Computed values

With r²SCAN, we obtain for ordered Cs0.5Na0.5Au (space group Pnma) a theoretical energy band gap of 0.45 eV.
Calculations on Gd2I2P (space group P-3m1) with HSE06 yield a theoretical energy band gap of 0.00 eV.
Calculations on CaF6NaY (space group P3) with HSE06 yield a theoretical energy band gap of 9.97 eV.
With HSE06, we obtain for BeCuGaSe3 (space group Cm) a theoretical energy band gap of 1.78 eV.
Calculations on BeCd4Se5 (space group I-4) with HSE06 yield a theoretical energy band gap of 1.97 eV.
Calculations on AsSY (space group Pnma) with HSE06 yield a theoretical energy band gap of 0.00 eV.
With r²SCAN, we obtain for Al3Co4Si (space group Im-3m) a theoretical energy band gap of 0.00 eV.
Calculations on CuNaSe3Zr (space group Pnma) with HSE06 yield a theoretical energy band gap of 1.04 eV. As measured, it has an optical gap of 1.0 eV (at an unstated temperature, by diffuse reflectance, on a powder).